Task: estimate the PBE0@PBE result for B₃SbAs₂ (space group #44).
Answer: theoretical electronic band gap 2.10 eV

Task: estimate the r2SCAN+rVV10 result for WTiCSi (space group #160).
Answer: theoretical electronic band gap 0.00 eV

Task: estimate the HSE06 result for Cu3AsS4 (space group Pmn21) (+1.5% biaxial strain in the (001) plane).
Answer: theoretical electronic band gap 0.58 eV
As measured, unstrained Cu3AsS4 (Pmn21) has a band gap of 1.24 eV.

Task: estimate the SCAN result for α-MoB2 (space group P6/mmm) (+1.5% shear strain between [0001] and [11-20]).
Answer: theoretical electronic band gap 0.00 eV
As measured, unstrained MoB2 (hexagonal, P6/mmm) has a band gap of 0 eV (metallic, no gap).

Task: estimate the HSE06@PBE result for InAlN2 (space group P3m1).
Answer: theoretical electronic band gap 2.15 eV
In experiments on Al0.5In0.5N (alloy, wurtzite, P63mc), the optical gap is 2.56 eV (film, sputtered on sapphire, degenerate n-type 10^20-10^21 cm-3, Burstein-Moss shifted).

Task: estimate the HSE06@PBE result for GeSi5 (space group I-4m2) (-2.25% biaxial strain in the (001) plane).
Answer: theoretical electronic band gap 0.89 eV

Task: estimate the PBEsol result for CoAg (space group #156) (no spin).
Answer: theoretical electronic band gap 0.00 eV

Task: estimate the PBE0@PBE result for Ge₄S₂SeTe (space group #6) (-1% biaxial strain in the (001) plane).
Answer: theoretical electronic band gap 1.39 eV